First-principles data

- triclinic GaCaBa (space group P-1, #2): PET-OMAD-S (machine-learned potential) mean atomic volume 34 Å³ per atom
- trigonal WHfS2Te2 (space group P3m1, #156): r2SCAN+rVV10 mean atomic volume 24 Å³ per atom
- cubic TiMg6O8 (space group Fm-3m, #225), +0.75% uniaxial strain along [001]: rigid-ion Morse (force field) min. optical phonon freq. at Γ (imag. as negative) 154.3 cm-1
- monoclinic SnMg2S3O (space group Cm, #8), +3.6% shear strain between [001] and [010]: hybrid DFT (HSE06) computed band gap 1.3 eV
- tetragonal Cu2BeBr4 (space group I-42m, #121): DFT-PBEsol directionally averaged hole effective mass (harmonic mean) 1.038 m₀, VRH shear modulus G 13.49 GPa, modulus of elasticity (Hill average) 35.13 GPa, elastic stiffness coefficient c11 40.10 GPa, elastic stiffness coefficient c12 18.85 GPa
- Heusler NbCo2Al (space group Fm-3m): DFT-PBEsol total magnetic moment per atom 0.5 μB per atom [experiment: saturation moment per atom 0.3375 μB]
- rhombohedral RhAgS2 (space group R3m, #160): hybrid DFT (HSE06) computed band gap 1.6 eV
- rhombohedral AlGaIn3N5 (space group R3m, #160), -1.5% biaxial strain in the (10-10) plane: DFT (r2SCAN) computed band gap 0.6 eV
- LaCoGe3 (space group I4mm): PET-OMAD-S (machine-learned potential) (remark: without LO-TO splitting) highest optical phonon frequency at Γ 283 cm-1
- 2H-WSe2 (space group P63/mmc), at 0.5 GPa: HSE06+D3(BJ) computed min. direct gap 1.952 eV [experiment: WSe2 (2H, P63/mmc) at ambient pressure: smallest direct gap 1.73 eV]
- ZrCuGe (space group P63/mmc): HISS density of states within about 0.2 eV of the Fermi energy 0.280 states/eV per atom, VRH shear modulus G 87.47 GPa, modulus of elasticity (Hill average) 218.8 GPa, elastic stiffness coefficient c11 283.8 GPa, elastic stiffness coefficient c12 75.75 GPa, elastic stiffness coefficient c13 109.1 GPa
- rhombohedral AlGaSb2S6 (space group R3m, #160): r2SCAN+D3(BJ) formation energy per atom -0.6 eV atom⁻¹